First-principles data

LaHBr2 (R3m), in the LaHCl2 lattice by M08-SO -> calculated smallest direct gap 6.747 eV
CsAcOSe (R3m) by DFT-HSE06 -> calculated smallest direct gap 2.675 eV
FrYSe2 (R-3m) by DFT-HSE06 -> calculated smallest direct gap 3.037 eV, hole mass (harmonic mean over directions) 0.492 m_e
4H-SnS2 (P6_3mc) by HLE17 -> calculated smallest direct gap 2.096 eV; vs experiment: SnS2 (P-3m1): smallest direct gap 2.88 eV (optical measurement)
SeS2 (C2) by r2SCAN+D3(BJ) -> calculated smallest direct gap 2.088 eV
AlGeP (P3m1), in the AlSiP lattice by WC -> calculated smallest direct gap 1.173 eV
Rb2LiRhBr6 (P-3m1), [11-20] axis strained by +3%, remaining dimensions unchanged by DFT-PBEsol -> calculated smallest direct gap 1.448 eV
In5GaP5As (P3m1) by AK13 -> calculated smallest direct gap 0.965 eV
Ga4P2AsSb (P3m1) by DFT-HSE06 -> calculated smallest direct gap 0.293 eV
LuHOSe (P2_1/m) by HISS -> calculated smallest direct gap 4.165 eV
HP3-SiS2 by CAM-B3LYP -> calculated smallest direct gap 7.062 eV
Ba2P2O7 (C2/m), in the Sr2P2O7 lattice by BEEF-vdW -> calculated smallest direct gap 5.317 eV
ZnO (P6_3mc), under biaxial strain of -0.5% in the (11-20) plane by r2SCAN+D4 -> calculated smallest direct gap 1.172 eV; vs experiment: unstrained ZnO (wurtzite, P63mc): band gap 3.2 eV
In2Ga2AlAs5 (I-4m2), under biaxial strain of -0.8% in the (001) plane by vdW-DF3-opt1 (remark: doubtful: the gap is so narrow that the bands may be crossed or inverted) -> calculated smallest direct gap 0.091 eV
RbRhS2 (R-3m) by r2SCANh -> calculated smallest direct gap 2.197 eV
Li2MgPbSe4 (I-4) by DFT-HSE06 -> calculated smallest direct gap 1.911 eV